MgPO3 (R-3)
functional: LDA
calculated minimum direct band gap: 2.943 eV

ZnMoO4 (I41/a)
functional: r2SCAN+rVV10
average volume per atom: 10.9 Å³/atom
measured: ZnMoO4 (P-1): volume = 14.27 Å³/atom (diffraction)

Ge3C (#164)
functional: GFN1-xTB (tight binding)
lowest zone-centre optic mode frequency (negative when imaginary): 40.34 1/cm

yttrium tantalate (#125)
functional: HSE06
ΔH_f: -3.38 eV atom⁻¹
measured: YTaO4 (M' monoclinic, P2/c): formation enthalpy = -2067 kJ/mol (powder, 298 K, oxide melt solution calorimetry with literature oxide enthalpies)

LaScGa2 (P4/mmm)
functional: PET-OMat-S (machine-learned potential)
remark: without LO-TO splitting
highest optical phonon frequency at Γ: 192 1/cm

TiZrGe (#46), lattice parameters set to TiNbGe values
functional: PBEsol+DMFT
calculated energy gap: 0.00 eV

Ni2Al (#36), at p = 2.5 GPa
functional: HSE06
calculated energy gap: 0.00 eV

SnSiO4 (#13)
functional: r²SCAN
polycrystalline shear modulus in the Voigt-Reuss-Hill approximation: 135.6 GPa
Hill-averaged Young's modulus: 345.6 GPa
Voigt-Reuss-Hill Poisson ratio ν_VRH: 0.274
aggregate compressional wave velocity V_P: 8.492 km s⁻¹
shear sound speed (polycrystalline): 4.737 km s⁻¹

zirconium disulfide (#166)
functional: PET-OMat-S+D3(BJ) (machine-learned potential)
average κ_L at room temperature: 9.973 W/mK
κ_L perpendicular to c at room temperature: 13.38 W/mK
lattice thermal conductivity parallel to c (300 K): 3.161 W/mK
isotopically pure lattice thermal conductivity κ_pure at room temperature, averaged over x, y and z: 10.11 W/mK
measured: ZrS2 (P-3m1): thermal conductivity = 2.22 W/(m K)

Cs2IrClBr5 (#107)
functional: r²SCAN
ΔH_f: -1.32 eV atom⁻¹

InAl3As2Sb2 (#160), (0001) biaxial strain, ε = -3%
functional: LDA
E_strain: 20.63 meV per atom
mean biaxial stress (tension positive): -4.310 GPa

LiNbOsSi (#216)
functional: PBEsol
aggregate compressional wave velocity V_P: 5.915 km s⁻¹
shear sound speed (polycrystalline): 3.198 km s⁻¹
θ_D from the mean sound velocity: 445.1 K

Ca6Ge2O (#225)
functional: HSE06
remark: without LO-TO splitting
highest optical phonon frequency at Γ: 357 1/cm

Rb5AuO2Te (#123)
functional: LAK
remark: doubtful
m_h* (harmonic average over directions): 2.285 m_e

YSH (#194), (11-20) biaxial strain, ε = -1%
functional: r²SCAN
remark: without LO-TO splitting
highest optical phonon frequency at Γ: 1221 1/cm

Ti3Mo2 (#166), (0001) biaxial strain, ε = -1%
functional: PBEsol
lowest zone-centre optic mode frequency (negative when imaginary): 151.4 1/cm

LaMgPd2Zn (#119), lattice parameters set to SrMgPd2Zn values
functional: HSE06
calculated energy gap: 0.00 eV

MgO (P3m1), on the lattice of ZnO
functional: HSE06
calculated energy gap: 5.22 eV
measured: unstrained MgO (rocksalt, Fm-3m): band gap = 7.67 eV (direct)

NbRh5 (#65), (001) biaxial strain, ε = +2.4%
functional: r²SCAN
average volume per atom: 14.6 Å³/atom

wurtzite ZnSe (P63mc), +2% biaxial strain in the (11-20) plane
functional: PET-OMat-S (machine-learned potential)
average κ_L at room temperature: 10.97 W/mK
κ_L perpendicular to c at room temperature: 11.13 W/mK
lattice thermal conductivity parallel to c (300 K): 10.65 W/mK
isotopically pure lattice thermal conductivity κ_pure at room temperature, averaged over x, y and z: 11.56 W/mK
measured: unstrained ZnSe (F-43m): thermal conductivity = 18 W/(m K) (polycrystal, CVD), thermal conductivity = 13.3 W/(m K) (295 K)

Be3Zn3S5Se (P3m1), -1% biaxial strain in the (0001) plane
functional: HSE06
calculated minimum direct band gap: 3.278 eV

Hf2TiSe3S3 (#1)
functional: HSE03
remark: doubtful: it includes the strain energy of another functional's geometry
formation energy referenced to the R-3 phases of Hf2TiSe6 and Hf2TiS6: 0.065 meV per atom

Zn5NiO6 (#12), sheared by +4.5% between the [100] and [010] axes
functional: HSE06
avg. NN distance r_NN: 2.097 Å
shortest O nearest-neighbour distance: 2.093 Å
first-shell O bond distance (max.): 2.192 Å

CsKP2O4 (#5)
functional: r2SCAN+D3(BJ)
remark: doubtful
m_h* (harmonic average over directions): 3.889 m_e